formula & space group & case & method & mean atomic volume [A^3/atom] & measured \\
\hline
Sc3GaAlN5 & I4mm & -1.5% biaxial strain in the (001) plane & DFT-r2SCAN & 10.4 & - \\
SnPtS4 & P2/m & - & PBE+D3(BJ) & 20.0 & - \\
ordered AlTa0.5Nb0.5O4 & Cm & -1.5% biaxial strain parallel to (001) & MACE-MPA-0+D3(BJ) (machine-learned potential) & 11.8 & - \\
Bi3VTaO9 & P21 & - & PBE+U & 13.7 & - \\
ordered AlP0.25As0.75 & Cm & - & GFN1-xTB (tight binding) & 21.5 & - \\
BiSb7Te12 & R3m & - & PBE+D3 & 33.0 & - \\
ordered Sc0.25In0.75N & Pm-3m & - & DFT-r2SCAN & 12.4 & - \\
HgBr2 & P42/nmc & -3% biaxial strain parallel to (001) & PET-MAD-S 1.6+D3(BJ) (machine-learned potential) & 32.2 & unstrained HgBr2 (Cmc21): volume 32.73 Å³/atom (diffraction) \\